compound	space group	system	theory	remark	highest-frequency Γ mode without LO–TO splitting [cm^-1]	measured
Ca2CdZnO4	Pmm2	-	MACE-MPA-0 (machine-learned potential)	without LO-TO splitting	478	-
PbSe	-	2D sheet	optB88-vdW	without LO-TO splitting	187	-
HgZnSeTe	R3m	-	DFT (PBEsol)	without LO-TO splitting	175	-
WS2	-	sheet	r2SCAN meta-GGA	without LO-TO splitting	438	-
ordered Zr0.5Ti0.5O2	Pmma	-	r2SCAN meta-GGA	without LO-TO splitting	676	Zr0.5Ti0.5O2 (zirconium titanate, Zr/Ti disordered, Pbcn): highest zone-centre phonon 790 cm⁻¹ (powder, Raman spectroscopy)
VScSi2	Pmn2_1	-	DFT-LDA	without LO-TO splitting	451	-
LiZnAsO4	I-4	-	PET-OMat-S (machine-learned potential)	without LO-TO splitting	767	-
beta-BeO	-	-	DFT (PBEsol)	without LO-TO splitting	967	BeO (bromellite, P63mc): highest zone-centre phonon 1097 cm⁻¹ (Raman)